Q: What does HSE06 give for BaCa2Bi2 (Pnma, orthorhombic)?
A: The calculated smallest valence-to-conduction band separation at the same k-point is 0.28 eV.

Task: estimate the HSE06 result for jeppeite (K2Ti6O13).
Answer: calculated smallest valence-to-conduction band separation at the same k-point 4.61 eV, ρ 3.59 g/cm3 and E_compound − E_competing phases -17 meV/atom
In the lab, it shows a band gap of 3.5 eV (powder) and a density of 3.3 g/cm³ (single crystal, whisker).

Task: estimate the HSE06 result for LiBaBS3 (P21/c).
Answer: calculated smallest valence-to-conduction band separation at the same k-point 3.04 eV

Task: estimate the HSE06 result for Li4(OH)2Se (C2/m, monoclinic).
Answer: calculated smallest valence-to-conduction band separation at the same k-point 3.81 eV

Q: What does HSE06 give for SrBeSiO4 (I-4, tetragonal)?
A: The calculated smallest valence-to-conduction band separation at the same k-point is 6.87 eV.

Task: estimate the HSE06 result for NaCoBeH6 (P3m1, trigonal).
Answer: calculated smallest valence-to-conduction band separation at the same k-point 4.30 eV

Task: estimate the HSE06 result for SnF2 (C2/c, monoclinic).
Answer: calculated smallest valence-to-conduction band separation at the same k-point 4.22 eV

Task: estimate the HSE06 result for defect chalcopyrite CdAl2S4 (I-4).
Answer: calculated smallest valence-to-conduction band separation at the same k-point 4.07 eV
When it is measured, the band gap is 3.82 eV (single crystal, 295 K, transmittance and reflectance).